Calculated properties

| Compound | Symmetry | System | Method | Volume [Å³/atom] | measured |
|---|---|---|---|---|---|
| hexagonal close-packed aluminum | - | - | optB88-vdW | 17.0 | Al (Fm-3m): volume = 16.41 Å³/atom (diffraction) |
| AlHg3 | I4/mmm, tetragonal | - | DFT (PBE) | 23.9 | - |
| CaPbZr2O6 | Pmm2 | at 2.5 GPa | PET-MAD-S 1.6 (machine-learned potential) | 14.1 | - |
| HfZr2TiO8 | Pm | - | DFT (PBE) | 20.2 | - |
| NbTa5N6 | P-6, hexagonal | uniaxial strain ∥ [11-20]: -1.2% | PET-OMAD-S (machine-learned potential) | 11.2 | - |
| cubic Pb2MgTeO6 | - | - | CHGNet 0.3.0 (machine-learned potential) | 13.2 | volume = 12.72 Å³/atom (diffraction) |
| Al2BeP2S | P-6m2, hexagonal | - | DFT (PBE) | 18.9 | - |
| NaCuZnTe2 | P-4m2 | - | SCAN | 25.3 | - |
| InIr3 | Pm-3m, cubic | - | rev-vdW-DF2 | 15.7 | - |
| Au2Sr | P6/mmm, hexagonal | ε_biax = -1% in the (0001) plane | DFT (PBE) | 26.0 | unstrained Au2Sr (Imma): volume = 24.15 Å³/atom (diffraction) |
| MgO (magnesium oxide) | P42/mnm, tetragonal | - | CHGNet 0.3.0 (machine-learned potential) | 13.0 | MgO (Fm-3m): volume = 9.35 Å³/atom (300 K, diffraction) |
| Os2RbO6 | Fd-3m, cubic | ε_biax = +1% in the (001) plane | PET-OMat-S (machine-learned potential) | 15.2 | unstrained Os2RbO6 (Fd-3m): volume = 14.37 Å³/atom (300 K, diffraction) |
| SnO2 (tin dioxide) | C2221, orthorhombic | - | DFT (LDA) | 21.1 | SnO2 (P42/mnm): volume = 11.92 Å³/atom (diffraction) |
| Ni2Co4Hf3Si6 | F222, orthorhombic | - | DFT (PBEsol) | 13.0 | - |
| ScGa2AlO6 | R3 | -3% biaxial strain in the (0001) plane | CHGNet 0.3.0 (machine-learned potential) | 9.8 | - |
| CoMnLi2P2 | P-4m2, tetragonal | - | DFT (PBEsol) | 13.2 | - |
| Li8SeS3 | Pm-3m, cubic | - | DFT (PBE) | 16.1 | - |
| VW2Ge3Si3 | Cm | -1.5% biaxial strain in the (001) plane | PET-MAD-S 1.6 (machine-learned potential) | 13.6 | - |
| SnCuAg2 | Pmn21, orthorhombic | - | DFT (PBEsol) | 16.8 | - |
| SiC | P63/mmc | +1% uniaxial strain along [11-20] | DFT (LDA) | 8.4 | unstrained SiC (R3m): volume = 10.35 Å³/atom (diffraction) |
| Ru5Nb2Ta3 | P2/m, monoclinic | - | DFT (PBE) | 16.0 | - |
| TaRuBa2O6 | Fm-3m, cubic | - | DFT (PBEsol) | 13.0 | - |
| AlGaAs2 | P3m1, trigonal | under 0.5 GPa pressure | DFT (PBE) | 23.5 | - |
| ZrGeO4 | I41/a | - | DFT (r2SCAN) | 10.5 | volume = 10.41 Å³/atom (diffraction) |
| Ca2PCl | P3m1, trigonal | - | DFT (PBEsol) | 27.7 | - |
| TiNbGa2 | Pmmm | -0.75% biaxial strain in the (001) plane | SCAN | 15.6 | - |
| α-lithium oxide | - | - | PBE+D3(BJ) | 7.7 | volume = 8.23 Å³/atom (diffraction) |
| Ge3Sn | R3m, rhombohedral | uniaxial strain ∥ [11-20]: +3% | SevenNet-l3i5 (machine-learned potential) | 26.6 | - |
| Sn2SiGe3 | P3m1, trigonal | - | DFT (PBEsol) | 26.1 | - |
| rhombohedral bismuth | - | - | PET-OMat-S (machine-learned potential) | 36.7 | volume = 34.99 Å³/atom (4 K, diffraction) |
| Co9NbTaTi | P4mm, tetragonal | ε_biax = +0.8% in the (100) plane | MACE-MPA-0 (machine-learned potential) | 12.1 | - |
| Ba2ZrTiO6 | Fm-3m | - | PET-MAD-S 1.6 (machine-learned potential) | 13.7 | - |